Calculated properties

[HSE] defect chalcopyrite CdIn2Te4 (I-4), on the r2SCAN+rVV10 structure: calculated band gap = 1.7 eV; vs expt.: band gap 1.15 eV (indirect)
[BEEF-vdW] PbCuAsS3 (Pmn21): calculated band gap = 0.9 eV; vs expt.: band gap 1.33 eV (295 K)
[r2SCAN0] cubic spinel germanium(IV) nitride, at the r²SCAN equilibrium geometry: calculated band gap = 4.5 eV
[HSE] β-silver(I) molybdate, at the r²SCAN equilibrium geometry: calculated band gap = 3.6 eV; vs expt.: optical gap 3.38 eV (the highest of five samples, the lowest being 3.30 eV, at an unstated temperature, by diffuse reflectance, on a powder)
[rev-vdW-DF2] Hg₃AsS₄Br (P6₃mc): calculated band gap = 1.3 eV; vs expt.: band gap 2.43 eV (optical absorption)
[HSE] paraelectric SbSI (Pnma): calculated band gap = 2.4 eV; vs expt.: band gap 1.89 eV (paraelectric orthorhombic Pnma, single crystal, 300 K, optical absorption spectroscopy)
[r2SCAN with its own U and V] Sm2Mn3Sb4S12 (C2/m), on the r2SCAN structure (remark: 4f levels left out): calculated band gap = 1.4 eV; vs expt.: optical gap 1.5 eV
[G0W0 from r2SCAN] CaF2 (Fm-3m), on the r2SCAN structure: calculated band gap = 11.6 eV; vs expt.: band gap 12.5 eV
[HSEsol] rutile ferrous fluoride (P4₂/mnm): calculated band gap = 3.4 eV
[G0W0 from r2SCAN] BaGa₄Se₇ (BGSe) (Pc), structure from r2SCAN with the rVV10 vdW correction: calculated band gap = 3.1 eV; vs expt.: band gap 2.64 eV
[r2SCANh] LaPO4 (P21/c), on the r2SCAN structure: calculated band gap = 6.8 eV; vs expt.: optical gap 8.0 eV (host exciton creation energy near 10 K)
[optB86b-vdW] K₃NaSn₃Se₈ (P4/nbm): calculated band gap = 1.3 eV; vs expt.: K3NaSn3Se8 (tetragonal): band gap 2.2 eV